DFT results

1. YFeC [P42/mmc], Sr substituting for Y, 1 in 8: BLYP (remark: doubtful) net spin magnetic moment per cell 8.895 μB
2. 2H-CdI2 [P-3m1], sheet, 3 layers: PBE0@PBE calculated E_g (direct) 4.169 eV; vs experiment: CdI2 (P63mc): smallest direct gap = 3.8 eV (at an unstated temperature, by optical reflectivity, on a single crystal)
3. Co-Ni compound Co4Ni5 [I4/mmm], (0 0 1)-oriented surface, 5.2 Å thin film: HSE06 (remark: doubtful: the run may have ended in a false, metastable or unconverged electronic or spin state) magnetic moment per atom 1.4 μB per atom
4. HfTe2 (hafnium telluride) [P63mc], neutral interstitial O (O_i), 24-atom supercell: r2SCAN+rVV10 density of states within about 0.4 eV of the Fermi energy 0.130 states/eV per atom